1. V5Re6Si (Cmmm): MACE-MPA-0 (machine-learned potential) atomic volume 14 Å³/atom
2. Ba3Ni2O6 (I4/mmm): DFT-r2SCAN atomic volume 15 Å³/atom
3. BaSrAl4S8 (C222), (100) biaxial strain, ε = -1%: SG4 atomic volume 23 Å³/atom
4. Ba6NiAg (P-31c): DFT-PBEsol atomic volume 48 Å³/atom
5. SrAsH (R3m), +0.75% biaxial strain in the (0001) plane: PBEsol+D3 atomic volume 21 Å³/atom
6. Y3N2 (R-3m): DFT (LDA) atomic volume 18 Å³/atom
7. TaRh6Au2 (Immm): DFT-PBEsol atomic volume 15 Å³/atom
8. IrRhPb4 (P4/mmm): DFT-PBEsol atomic volume 24 Å³/atom
9. FeRh4AgGa2 (P4/mmm): DFT-PBEsol atomic volume 14 Å³/atom
10. TaRuGe (P-6m2): PET-OMAD-S (machine-learned potential) atomic volume 15 Å³/atom
11. C18H10Cl2N2O4 (P21/c), 3 GPa: HSE06+D3(BJ) atomic volume 9 Å³/atom [experimental value: C18H10Cl2N2O4 (P21/c) at ambient pressure: volume = 10.73 Å³/atom (300 K, diffraction)]
12. triclinic Ag2Mo2O7: PBE0-1/3 atomic volume 14 Å³/atom [experimental value: volume = 13.37 Å³/atom (diffraction)]
13. CO2-III (Cmce), (010) biaxial strain, ε = +1.5%: rVV10 atomic volume 14 Å³/atom [experimental value: unstrained CO2 (Pa-3): volume = 14.82 Å³/atom (150 K, diffraction)]
14. ordered In0.4Ga0.6Sb (Cm): PET-OMat-S (machine-learned potential) atomic volume 33 Å³/atom
15. La3CuSnSe7 (P63): DFT-r2SCAN atomic volume 27 Å³/atom
16. Sc3Cd2In (P4/mmm): DFT-r2SCAN atomic volume 22 Å³/atom
17. Y2Ni4AlSi3 (P-4m2), (001) biaxial strain, ε = -0.8%: PET-OMat-S (machine-learned potential) atomic volume 15 Å³/atom
18. Ag2Al (Pmmn): DFT (LDA) atomic volume 16 Å³/atom
19. LuScTl2Se4 (P2/m): DFT-PBEsol atomic volume 26 Å³/atom
20. PtGe (P63/mmc): optB88-vdW atomic volume 18 Å³/atom [experimental value: PtGe (Pnma): volume = 16.14 Å³/atom (diffraction)]
21. NbCu2Al (P4/mmm): DFT-r2SCAN atomic volume 14 Å³/atom
22. ordered Hf0.25Zr0.75N (C2/m): DFT-PBEsol atomic volume 12 Å³/atom
23. Co4PtPd2Ni3 (P4mm), 10 GPa: DFT-PBEsol atomic volume 11 Å³/atom
24. NiCoAl2 (P4/mmm): WC atomic volume 12 Å³/atom
25. Nb4Mo3Ni2 (P-3m1), -0.75% strain applied along the [1-100] axis: SevenNet-l3i5 (machine-learned potential) atomic volume 16 Å³/atom
26. Cu2HgPbSe2Te2 (C2), -1% strain applied along the [001] axis: DFT-r2SCAN atomic volume 28 Å³/atom
27. ordered GeSe0.25Te0.75 (Pm), -1.6% strain applied along the [100] axis: DFT (LDA) atomic volume 24 Å³/atom
28. Ta5CN4 (R-3m): DFT-r2SCAN atomic volume 11 Å³/atom
29. C10H16N2S2 (P-1), 1 GPa: BEEF-vdW atomic volume 10 Å³/atom
30. CuAlBr4 (I-4): AM05 atomic volume 30 Å³/atom [experimental value: CuAlBr4 (P-42c): volume = 29.04 Å³/atom (293 K, diffraction)]
31. Sc2Hg3Sb4 (P-43m): DFT-PBEsol atomic volume 31 Å³/atom
32. Se (R-3m): MACE-MPA-0+D3(BJ) (machine-learned potential) atomic volume 25 Å³/atom [experimental value: Se (P21/c): volume = 30.28 Å³/atom (diffraction)]